DFT results

[r²SCAN] Hg₄BeTe₅ [I4̄], +0.8% (001) biaxial strain: unit cell dimension a = 10.15 Å, c-axis length = 6.333 Å, density ρ = 7.384 g/cm3, average distance from each atom to its closest neighbor = 2.657 Å, smallest first-neighbour distance of tellurium = 2.476 Å, maximum first-shell Te–neighbour separation r_max = 2.839 Å
[HSE06] Pb3STeSe [C2/m], -1.2% biaxial strain in the (100) plane: unit cell dimension a = 23.06 Å, unit-cell parameter b = 4.345 Å, c-axis length = 7.535 Å, density ρ = 8.008 g/cm3, average distance from each atom to its closest neighbor = 3.060 Å, smallest first-neighbour distance of lead = 2.984 Å
[r2SCAN+D3(BJ)] C₁₆H₈Br₈GaS₄Se₈ [C2/c], -0.5% strain applied along the [001] axis: unit cell dimension a = 38.41 Å, unit-cell parameter b = 7.155 Å, c-axis length = 12.97 Å, density ρ = 3.292 g/cm3, average distance from each atom to its closest neighbor = 1.565 Å, smallest first-neighbour distance of carbon = 1.089 Å; vs measured: C16H8Br8GaS4Se8 (C2/c): a = 38.506, b = 7.214, c = 13.084 Å (293 K, X-ray diffraction, on the paper's own axes)
[r²SCAN] CaFeO2 [P4/mmm]: unit cell dimension a = 3.881 Å, c-axis length = 3.165 Å, density ρ = 4.456 g/cm3, average distance from each atom to its closest neighbor = 2.081 Å; vs measured: a = 3.891, c = 3.354 Å (diffraction)
[r²SCAN] Hg4Zn4SeSTe6 [P1], +2.4% biaxial strain in the (001) plane: unit cell dimension a = 8.640 Å, unit-cell parameter b = 8.647 Å, c-axis length = 8.664 Å, density ρ = 6.548 g/cm3, average distance from each atom to its closest neighbor = 2.609 Å, smallest first-neighbour distance of selenium = 2.497 Å
[GGA-PBEsol] MnGe₂ [P4/mmm], FM state: unit cell dimension a = 2.847 Å, c-axis length = 5.350 Å, density ρ = 7.664 g/cm3, average distance from each atom to its closest neighbor = 2.471 Å
[r²SCAN] Cs2MgCdP2 [P-4m2]: unit cell dimension a = 4.521 Å, c-axis length = 8.686 Å, density ρ = 4.344 g/cm3, average distance from each atom to its closest neighbor = 2.984 Å
[r²SCAN] Ti₂NiFeO₆ [R3]: unit cell dimension a = 5.071 Å, c-axis length = 13.72 Å, density ρ = 4.994 g/cm3, average distance from each atom to its closest neighbor = 1.921 Å
[r²SCAN] PdCu4 [P42/m], +1.2% biaxial strain in the (001) plane: unit cell dimension a = 5.908 Å, c-axis length = 7.063 Å, density ρ = 9.716 g/cm3, average distance from each atom to its closest neighbor = 2.530 Å, smallest first-neighbour distance of palladium = 2.544 Å, maximum first-shell Pd–neighbour separation r_max = 2.729 Å; vs measured: unstrained PdCu4 (P42/m): a = 5.826, c = 7.328 Å (diffraction)
[r²SCAN] Ta₅ZrB₆ [C2/m], +1% (001) biaxial strain: unit cell dimension a = 10.98 Å, unit-cell parameter b = 3.307 Å, c-axis length = 9.254 Å, density ρ = 11.64 g/cm3, average distance from each atom to its closest neighbor = 2.297 Å, smallest first-neighbour distance of tantalum = 2.267 Å
[r²SCAN] BiAlO₃ [C2/m], +2% (001) biaxial strain: unit cell dimension a = 9.856 Å, unit-cell parameter b = 3.946 Å, c-axis length = 6.452 Å, density ρ = 7.599 g/cm3, average distance from each atom to its closest neighbor = 1.933 Å, smallest first-neighbour distance of aluminum = 1.861 Å; vs measured: unstrained BiAlO3 (perovskite, R3c): density 8.201 g/cm³ (from unit-cell volume)
[r²SCAN] SnPb₄S₃Se₂ [I4/mmm]: unit cell dimension a = 4.269 Å, c-axis length = 30.14 Å, density ρ = 7.267 g/cm3, average distance from each atom to its closest neighbor = 2.961 Å
[HSE06+D3] HfPt2S2Se4 [P3m1]: unit cell dimension a = 3.661 Å, c-axis length = 16.96 Å, density ρ = 8.003 g/cm3, average distance from each atom to its closest neighbor = 2.497 Å, smallest first-neighbour distance of sulfur = 2.415 Å, maximum first-shell S–neighbour separation r_max = 2.527 Å
[r²SCAN] Ag₅Cu [Cmmm], +1.5% (001) biaxial strain: unit cell dimension a = 4.087 Å, unit-cell parameter b = 12.23 Å, c-axis length = 3.954 Å, density ρ = 10.13 g/cm3, average distance from each atom to its closest neighbor = 2.806 Å, smallest first-neighbour distance of copper = 2.798 Å
[r²SCAN] Mo2ZnC [R-3m]: unit cell dimension a = 3.028 Å, c-axis length = 20.08 Å, density ρ = 8.414 g/cm3, average distance from each atom to its closest neighbor = 2.273 Å
[r²SCAN] In2Ga4AlSb7 [R3m], +1.5% biaxial strain in the (11-20) plane: unit cell dimension a = 4.471 Å, c-axis length = 77.14 Å, density ρ = 5.237 g/cm3, average distance from each atom to its closest neighbor = 2.704 Å, smallest first-neighbour distance of indium = 2.784 Å, maximum first-shell In–neighbour separation r_max = 2.864 Å
[r²SCAN] MoAsP [Pca2₁], +1% (001) biaxial strain: unit cell dimension a = 11.58 Å, unit-cell parameter b = 6.545 Å, c-axis length = 5.110 Å, density ρ = 6.925 g/cm3, average distance from each atom to its closest neighbor = 2.352 Å, smallest first-neighbour distance of phosphorus = 2.194 Å
[rVV10] ordered ZrS₁.₅Se₀.₅ [Fmm2], external pressure of 16 GPa: unit cell dimension a = 5.988 Å, unit-cell parameter b = 8.807 Å, c-axis length = 7.815 Å, density ρ = 5.763 g/cm3, average distance from each atom to its closest neighbor = 2.496 Å, smallest first-neighbour distance of selenium = 2.350 Å
[r2SCAN+rVV10] In₂Pb₂S₃Po₂ [P3̄m1]: unit cell dimension a = 4.192 Å, c-axis length = 16.76 Å, density ρ = 7.540 g/cm3, average distance from each atom to its closest neighbor = 2.935 Å, smallest first-neighbour distance of polonium = 2.913 Å, maximum first-shell Po–neighbour separation r_max = 2.913 Å
[r²SCAN] Al₈Ir [I4/mmm], external pressure of 20 GPa: unit cell dimension a = 8.005 Å, c-axis length = 3.762 Å, density ρ = 5.621 g/cm3, average distance from each atom to its closest neighbor = 2.622 Å, smallest first-neighbour distance of aluminum = 2.608 Å, maximum first-shell Al–neighbour separation r_max = 2.739 Å
[r²SCAN] Al₃Ta₂ [Cmcm], external pressure of 15 GPa: unit cell dimension a = 2.758 Å, unit-cell parameter b = 25.14 Å, c-axis length = 4.321 Å, density ρ = 9.819 g/cm3, average distance from each atom to its closest neighbor = 2.577 Å, smallest first-neighbour distance of tantalum = 2.668 Å
[r²SCAN] Al₂Rh₃Mo [P4/mmm], +0.75% strain applied along the [001] axis: unit cell dimension a = 2.861 Å, c-axis length = 10.01 Å, density ρ = 9.290 g/cm3, average distance from each atom to its closest neighbor = 2.590 Å, smallest first-neighbour distance of molybdenum = 2.760 Å, maximum first-shell Mo–neighbour separation r_max = 2.861 Å
[r²SCAN] MgScIr4 [F-43m], -1% uniaxial strain along [111]: unit cell dimension a = 7.326 Å, density ρ = 14.16 g/cm3, average distance from each atom to its closest neighbor = 2.723 Å, smallest first-neighbour distance of iridium = 2.576 Å, maximum first-shell Ir–neighbour separation r_max = 2.606 Å, mean transverse strain ε_trans = 0.290 %
[rev-vdW-DF2] ordered HfS₀.₅Te₁.₅ [P3̄m1]: unit cell dimension a = 7.660 Å, c-axis length = 6.720 Å, density ρ = 7.508 g/cm3, average distance from each atom to its closest neighbor = 2.747 Å
[r²SCAN] Ba₄SnGeBi₄ [Cm]: unit cell dimension a = 13.20 Å, unit-cell parameter b = 4.724 Å, c-axis length = 13.44 Å, density ρ = 6.752 g/cm3, average distance from each atom to its closest neighbor = 3.123 Å, interaxial angle β in the conventional cell = 112.2 deg
[r²SCAN] Cu₆SrF₈ [R3̄], +2.25% (0001) biaxial strain: unit cell dimension a = 8.735 Å, c-axis length = 8.597 Å, density ρ = 5.444 g/cm3, average distance from each atom to its closest neighbor = 2.000 Å, smallest first-neighbour distance of copper = 1.954 Å, maximum first-shell Cu–neighbour separation r_max = 2.165 Å
[r²SCAN] WNb₁₁ [Immm], +0.75% strain applied along the [010] axis: unit cell dimension a = 4.616 Å, unit-cell parameter b = 9.372 Å, c-axis length = 9.890 Å, density ρ = 9.360 g/cm3, average distance from each atom to its closest neighbor = 2.823 Å, smallest first-neighbour distance of tungsten = 2.815 Å
[r²SCAN] Cu₂Ni₄Co [C2/m]: unit cell dimension a = 10.70 Å, unit-cell parameter b = 2.483 Å, c-axis length = 6.104 Å, density ρ = 9.246 g/cm3, average distance from each atom to its closest neighbor = 2.457 Å, interaxial angle β in the conventional cell = 111.3 deg
[r²SCAN] PbSnGe₄Si₁₀ [Amm2]: unit cell dimension a = 8.003 Å, unit-cell parameter b = 7.997 Å, c-axis length = 11.26 Å, density ρ = 4.137 g/cm3, average distance from each atom to its closest neighbor = 2.399 Å, smallest first-neighbour distance of lead = 2.613 Å
[HSE06] OsNaCsO₄ [I4̄]: unit cell dimension a = 6.440 Å, c-axis length = 8.115 Å, density ρ = 4.047 g/cm3, average distance from each atom to its closest neighbor = 2.065 Å, smallest first-neighbour distance of oxygen = 1.779 Å, maximum first-shell O–neighbour separation r_max = 1.779 Å
[r²SCAN] Pd₂SrGeP [I4mm]: unit cell dimension a = 4.329 Å, c-axis length = 9.998 Å, density ρ = 7.162 g/cm3, average distance from each atom to its closest neighbor = 2.625 Å
[r²SCAN] Pb3SnHf2O9 [P4/mmm], at 1.5 GPa: unit cell dimension a = 4.102 Å, c-axis length = 12.24 Å, density ρ = 10.00 g/cm3, average distance from each atom to its closest neighbor = 2.210 Å